Q: What does HSE06@PBE give for the cadmium magnesium oxide CdMg5O6 (P3m1, No. 156) (at 8 GPa)?
A: The theoretical minimum direct band gap is 2.648 eV.

Task: estimate the HSE06@PBE result for NaHF2 (R-3m, No. 166) (-2.4% uniaxial strain along [0001]).
Answer: theoretical minimum direct band gap 9.010 eV

Task: estimate the DFT-PBEsol result for ordered Ge0.2Si0.8 (R3m, No. 160) (+2.25% shear strain between [11-20] and [1-100]).
Answer: theoretical minimum direct band gap 1.109 eV

Q: What does PBE0@PBE give for MgPbGe2N4 (Cm)?
A: The theoretical minimum direct band gap is 3.138 eV.

Task: estimate the rev-vdW-DF2 result for GeF2 (P42/mnm, No. 136).
Answer: theoretical minimum direct band gap 3.052 eV

Task: estimate the B3PW91 result for Sb3AsSe3 (R3m, No. 160).
Answer: theoretical minimum direct band gap 2.352 eV

Q: What does HSE06@PBE give for Sr2HgB2O6 (R-3m, No. 166) (-3% biaxial strain in the (0001) plane, other dimensions held)?
A: The theoretical minimum direct band gap is 3.237 eV.

Q: What does DFT-PBE give for Sc4N3F3 (C2, No. 5) (-1% uniaxial strain along [100])?
A: The theoretical minimum direct band gap is 2.227 eV.

Q: What does HSE06@PBE give for the lead cadmium telluride PbCdTe2 (R3m, No. 160)?
A: The theoretical minimum direct band gap is 1.896 eV.

Q: What does HSE06@PBE give for Ge2Si (P3m1, No. 156)?
A: The theoretical minimum direct band gap is 1.139 eV.

Task: estimate the PBE0 result for ordered Cd0.2Zn0.8S (R3m, No. 160).
Answer: theoretical minimum direct band gap 3.294 eV
In experiments on Cd0.2Zn0.8S (alloy, F-43m), the band gap is 3.25 eV (film, 190 nm, optical absorption).

Task: estimate the DFT (LDA) result for BaSrHfSnO6 (Pmmm, No. 47) (+1.6% uniaxial strain along [010]).
Answer: theoretical minimum direct band gap 3.245 eV